Calculated properties

We ran PBE+U on the tin strontium titanium oxide SnSrTi2O6 in P4mm, #99 and found that its conduction-band effective mass is 1.03 mₑ. We ran vdW-DF-cx on Mg3Zn4S3Se4 in Imm2, #44 and found that its conduction-band effective mass is 0.16 mₑ. As measured, SrTiO3 (Pm-3m) has an electron mass of 1.5 mₑ (a cyclotron mass, at a low temperature, by quantum oscillations, on electron-doped single crystals). We ran r²SCAN+rVV10 on cubic strontium titanate (uniaxially strained by +1% along [110]) and found that its conduction-band effective mass is 0.60 mₑ. We ran DFT (PBE) on Sc2InGaO6 in P-6m2 and found that its conduction-band effective mass is 0.38 mₑ. We ran mBJ on In2AlN3 in Immm and found that its conduction-band effective mass is 0.19 mₑ. We ran DFT (PBE) on the scandium gallium aluminum oxide ScGaAl2O6 in R3, #146 and found that its conduction-band effective mass is 0.47 mₑ. When ordered Ga0.5Al0.5BN2 in Cm, #8 (ε_biax = -3% in the (100) plane, all other strains zero) is calculated with DFT (PBEsol) (remark: doubtful), the conduction-band effective mass is 0.59 mₑ. We ran DFT (PBE) on Sn2ZrSiO6 in Amm2, #38 and found that its conduction-band effective mass is 0.35 mₑ. When ordered Sc0.25In0.5Ga0.25N in C2/m, #12 is calculated with DFT (PBEsol), the conduction-band effective mass is 0.13 mₑ. We ran DFT (PBE) on a 2D slab of ordered In0.5Ga0.5S0.25Se0.75 (under an in-plane biaxial strain of +0.75%) and found that its conduction-band effective mass is 0.20 mₑ. When Na2InClBr2 in P3m1, #156 is calculated with DFT (PBE), the conduction-band effective mass is 0.84 mₑ. We ran DFT (PBE) on Al3PAs2 in Imm2, #44 (remark: doubtful) and found that its conduction-band effective mass is 0.32 mₑ. When ordered AlSe0.5S0.5 in P-6m2, #187 is calculated with PBE+D3(BJ), the conduction-band effective mass is 0.50 mₑ. When ordered LiTa0.5Nb0.5O3 in R-3, #148 ((0001) in-plane biaxial strain of -0.8%) is calculated with TPSS, the conduction-band effective mass is 0.62 mₑ. We ran DFT (PBE) on sodium sulfate-V and found that its conduction-band effective mass is 0.53 mₑ. When ordered CdS0.25Se0.5Te0.25 in Cm, #8 (under uniaxial strain of -3% in the [010] direction, other dimensions fixed) is calculated with DFT (PBE), the conduction-band effective mass is 0.06 mₑ.